Ba2Mg4Se5S [C2]; PET-OMat-S (machine-learned potential); S-wave velocity of the polycrystalline material: 2.392 km s⁻¹; ΘD (elastic): 266.1 K
HfGe5N8 [F-43m]; RPA@r2SCAN; formation energy: -0.20 eV per atom
Hf2Ru [P4/mmm]; DFT (PBEsol); phonon-limited in-plane resistivity ρab at 300 K: 22.40 micro-ohm cm; ρph(300 K) along c: 39.58 micro-ohm cm; dimensionless electron–phonon coupling λel-ph: 0.492; electron MFP at 300 K: 6.527 nm
Cs3RbAs4H4 [P1]; DFT (PBEsol); lowest zone-centre optic mode frequency (negative when imaginary): 34.92 1/cm
Cd2GeSe4 [I-42m], +0.8% equibiaxial strain in (001); DFT (r2SCAN) (remark: without LO-TO splitting); ω_max(Γ): 281 1/cm
TiHgSe2 [R3m]; WC; theoretical bandgap energy: 0.00 eV
TaNb3Co4Ge4 [P-43m]; DFT (PBEsol); mean atomic volume: 15.0 Å3/atom
Mg3HgS4 [P-43m], under 2 GPa; hybrid DFT (HSE06); theoretical minimum direct band gap: 3.105 eV
Sr5TeSe4 [I4/mmm], under 1 GPa; DFT (r2SCAN) (remark: without LO-TO splitting); ω_max(Γ): 184 1/cm
Ga3P2As [I-4m2], -3% equibiaxial strain in (001); DFT (PBEsol) (remark: without LO-TO splitting); ω_max(Γ): 382 1/cm
KLuPo2 [P63/mmc]; vdW-DF-C09 (remark: without LO-TO splitting); ω_max(Γ): 156 1/cm
Cu3Nb2O8 [P-1]; rVV10 (remark: not the ground state); theoretical bandgap energy: 0.00 eV [observed: Cu3Nb2O8 (P-1): band gap 2.5 eV (film, 145 nm, 295 K, UV-vis absorption edge)]